Crystal	Symmetry	Case	experiment	Method	Remark	Result
CdAt2	No. 166	-	-	PET-MAD-S 1.6+D3(BJ) (machine-learned potential)	-	lowest q = 0 optical phonon frequency ν_opt (minus sign if imaginary) 39.27 cm^-1
black orthorhombic PbCsI3	-	-	a = 10.45, b = 4.796, c = 17.76 Å (single crystal, 295 K, single-crystal X-ray diffraction, on the paper's own axes)	hybrid DFT (HSE06)	-	mass per unit volume 5.038 g/cc; ⟨dNN⟩ 3.340 Å; cell parameter a 10.81 Å; length of lattice vector b 4.861 Å; c 18.09 Å; average distance between each I atom and its closest neighbour 3.214 Å
ordered W0.5Mo0.5O2	No. 12	indium substituting for molybdenum, 1 out of 6	-	r2SCAN+SOC	doubtful: it includes the strain energy of another functional's geometry	substitution energy E_sub 2.00 eV
Cu8SiGe	P4/m	-	-	DFT-PBEsol	-	B0 160 GPa
ReCl2Br2	No. 71	sulfur substituting for chlorine, 1 out of 12	-	HSE06+D3(BJ)	-	calculated largest Eg near the Fermi energy 0.944 eV; calculated highest occupied to lowest unoccupied eigenvalue gap 0.944 eV; total spin moment per cell 1 μB; max. atomic spin moment ms 1.379 μB
LaYSc6	P-6m2	neutral Y interstitial, 24-atom cell	-	hybrid DFT (HSE06)	-	density of states within about 0.4 eV of the Fermi energy 1.048 states/eV per atom
Rh5Sr2Sb4	No. 69	bismuth substituting for antimony, 1 out of 12	-	r2SCAN+SOC	-	density of states within about 0.4 eV of the Fermi energy 0.518 states/eV per atom
AlCo2Mo	No. 225	-	-	PET-OMat-S (machine-learned potential)	without LO-TO splitting	ω_max(Γ) 309 cm^-1
TaSn2VTe5Se3	No. 6	-	-	r2SCAN+D3(BJ)	-	cell volume per atom 28.0 Å³ per atom
SrPdGa2	R-3m	(11-20) surface, 8.6 Å film	-	mBEEF	-	density of states within about 0.2 eV of the Fermi energy 0.668 states/eV per atom
Nb2W2S7Te	P1	-	-	r2SCAN+D3(BJ)	-	cell parameter a 3.235 Å; length of lattice vector b 5.727 Å; c 13.08 Å
elpasolite InNaRb2F6	-	manganese substituting for sodium, 1 out of 4	-	r2SCAN+rVV10	doubtful: the moment doesn't fit the electron count, so bands are partly filled on this k-mesh	total spin moment per cell 5.407 μB; max. atomic spin moment ms 4.444 μB
AuMgBa	No. 189	-	-	MACE-MPA-0 (machine-learned potential)	-	E_f -0.53 eV atom⁻¹
NbTaVC3(110)	No. 107	d_slab = 8.7 Å	-	vdW-DF2	-	density of states within about 0.2 eV of the Fermi energy 0.499 states/eV per atom
TaIr7	Fm-3m	neutral H interstitial, 32-atom cell	-	HISS	-	density of states within about 0.4 eV of the Fermi energy 0.494 states/eV per atom
Ca2PN3	Cmce	(001) surface, 5.6 Å film	-	hybrid DFT (HSE06)	-	CBM depth below vacuum 1.51 eV
Cd2BeSeTe2(010)	No. 44	d_slab = 8.5 Å	-	HSEsol	-	valence band maximum below the vacuum level 5.53 eV
GaAlS2Se	Cm	neutral S vacancy (2-fold site), 30-atom cell	-	DFT (r2SCAN)	-	calculated largest Eg near the Fermi energy 2.149 eV; calculated highest occupied to lowest unoccupied eigenvalue gap 2.149 eV
ZrSSe	No. 10	freestanding sheet, 2-layer slab	-	r2SCAN+D3(BJ)	-	me* 0.43 m0
CoIr3La2Si4	No. 115	barium substituting for lanthanum, 1 out of 6	-	DFT (r2SCAN)	-	substitution energy E_sub 1.84 eV
Cu2Pd(001)	No. 139	d_slab = 13.4 Å	-	DFT-PBEsol	-	γ_surf 1.97 J m-2
AuNb2Ta3	No. 123	neutral niobium-on-gold antisite defect, 24 atoms per supercell, pure elements as reference	-	DFT (r2SCAN)	-	defect formation energy -0.08 eV
ZnV4C2S	No. 187	-	-	BEEF-vdW	-	density of states within about 0.4 eV of the Fermi energy 0.654 states/eV per atom
AlGa3Pt2Sc2(010)	No. 8	d_slab = 4.2 Å	-	r2SCAN+SOC	-	density of states within about 0.2 eV of the Fermi energy 0.675 states/eV per atom